Calculated properties

Zr3Co2Ga4 (C2/m), (010) surface, 8.1 Å film by DFT-PBEsol => electron work function 4.29 eV
Ca3O6Ta (R-3), V_O^{×} defect (site 1 of 2), pure-element reservoirs, 40-atom supercell by MACE-MPA-0 (machine-learned potential) => ΔE_f -1.23 eV
Ti3Pt2PdZn2Al (Amm2), (010) surface, 6.4 Å film by DFT (LDA) (remark: doubtful: it includes the strain energy of another functional's geometry) => surface energy 2.75 J/m^2
tetragonal perovskite lead titanium oxide, Ir_Pb defect, sublattice concentration 1/8 by hybrid DFT (HSE06) (remark: doubtful: it includes the strain energy of another functional's geometry) => substitution energy E_sub 3.42 eV
CaF6Mn (C2/m), (010)-oriented surface, film 5.7 angstroms in thickness by DFT-PBEsol (remark: doubtful: the result may have an error that comes from the set-up or the analysis) => largest single-site spin moment (m_max) 2.388 μB
Ti8PdSi2Sb4 (C2), neutral Ar interstitial, 30-atom cell, from the pure elements by DFT (r2SCAN) => ΔE_f 5.31 eV
TiS (P-6m2) by DFT-PBEsol => atomic volume 14.3 Å³ per atom [experimental value: TiS (R-3m): volume = 14.86 Å³/atom (diffraction)]
GeTaV (P4/nmm), (100)-oriented surface, film 5.4 angstroms in thickness by PBEsol+DMFT => largest persistent d-electron local moment in the paramagnet 0.670 μB, maximum instantaneous local moment of a d shell 2.092 μB, quasiparticle mass enhancement factor m*/m_b 1.327